Calculated properties

[hybrid DFT (HSE06)] HfRh4Cu2Si in P4/mmm: density of states within about 0.2 eV of the Fermi level = 0.317 states/eV per atom, shear modulus (Hill average) = 82.79 GPa, Young's modulus (Hill average) = 220.7 GPa, elastic constant C11 = 327.3 GPa, elastic constant C12 = 137.2 GPa, elastic constant C13 = 192.7 GPa
[hybrid DFT (HSE06)] Cu2Al in Immm: density of states within about 0.2 eV of the Fermi level = 0.176 states/eV per atom, mean Fermi velocity = 13.53 10⁵ m/s
[DFT (PBEsol)] In2BiSe in R-3m, lattice parameters set to In2BiTe values: computed band gap = 0.00 eV
[OFR2] La2AsSb in Fd-3m (remark: doubtful: it includes the strain energy of another functional's geometry): energy relative to the R-3m order = 0.183 meV/atom
[HSE06+D3(BJ)] GeTeS4 in P2/m, on the lattice of SnTeS4: computed smallest direct gap = 0.940 eV
[DFT (LDA)] TiSnSSe3 in Cm, +2% biaxial strain parallel to (100), zero out-of-plane strain: density of states within about 0.2 eV of the Fermi level = 0.351 states/eV per atom
[DFT (LDA)] Rb2PtC6N6 in P-31m (remark: doubtful: it includes the strain energy of another functional's geometry): energy of formation = 0.06 eV/atom
[SG4] Ba2Pb4HfO8 in I4/mmm, at p = 6 GPa: volume = 17.5 Å³/atom
[hybrid DFT (HSE06)] RbTlSc2Se4 in P-6m2, on the lattice of RbTlSc2S4: computed smallest direct gap = 2.512 eV, shear modulus (Hill average) = 35.77 GPa, Young's modulus (Hill average) = 92.22 GPa, elastic constant C11 = 107.8 GPa, elastic constant C12 = 49.57 GPa, elastic constant C13 = 53.14 GPa
[PET-OMat-S (machine-learned potential)] SrPtSi3 in I4mm: bulk modulus = 96 GPa
[hybrid DFT (HSE06)] Sc3Au2Zn2Sn2 in Cm: volume = 19.8 Å³/atom
[r²SCAN+D3(BJ)] C20H8N2S4 in P21, at p = 1.5 GPa: volume = 10.9 Å³/atom; vs measured: C20H8N2S4 (P21) at ambient pressure: volume 12.16 Å³/atom (298 K, diffraction)
[hybrid DFT (HSE06)] dizirconium carbide in P-3m1: volume = 17.3 Å³/atom
[DFT (r2SCAN)] Co2Ni3PtSi6 in Pm: lattice constant a = 5.653 Å, lattice constant b = 3.251 Å, lattice constant c = 7.716 Å, density = 7.727 g/cm³, mean distance to the nearest neighbour = 2.328 Å, β of the conventional cell = 94.80 °
[HISS] PdV7Ge4 in P-3m1: density of states within about 0.4 eV of the Fermi level = 0.677 states/eV per atom
[DFT (PBEsol)] Mn2GeSn in P4/mmm (remark: not the ground state): density = 8.790 g/cm³, mean distance to the nearest neighbour = 2.577 Å, lattice constant a = 2.931 Å, lattice constant c = 6.625 Å, mean distance from the Sn site to its 14 nearest neighbours = 2.927 Å